First-principles data

r²SCAN run on Ti5Ga3 [I4/mcm] finished: cell volume per atom = 16.2 A^3/atom [observed: Ti5Ga3 (P63/mcm): volume = 16.55 Å³/atom (diffraction)]
rev-vdW-DF2 run on orthorhombic Tl2HgO2 [Cmce, no. 64] finished: cell volume per atom = 22.5 A^3/atom
HSE06 run on rhombohedral ScNbN2 [R3m, no. 160] finished: theoretical Eg^dir = 0.72 eV
r²SCAN run on KLi4Eu2Sb4 [Immm] finished: volumetric mass density = 4.96 g cm⁻³, energy relative to the most stable decomposition products = 27 meV atom⁻¹, energy of cohesion = 2.87 eV per atom, electronic DOS g(EF) = 0.56 per eV per atom
r²SCAN+rVV10 run on monoclinic gadolinium hydroxide [P21, no. 4] finished: ΔEf = -2.08 eV per atom
PBEsol+DMFT at 600 K with U = 5.5 eV, paramagnetic run on tetragonal CaFeO2 [P-421m, no. 113], u: 5.5, double counting: following, kelvin: 600 finished: PM-state E_gap (DMFT) = 1.5 eV, largest PM-state long-lived site magnetic moment along one axis calculated with DMFT = 3.8 μB, largest single-axis instantaneous local moment from dynamical mean-field theory = 3.82 μB
r²SCAN run on rhombohedral MnTcF6 [R-3, no. 148] finished: highest magnetic moment on any atom = 4.18 μB, Js = 0.21 T, energy by which FM order is favored over the best competing order = -49 meV per magnetic atom
r²SCAN run on triclinic H2Cl2O5 [P1, no. 1] finished: magnetization M = 0.00 μB per atom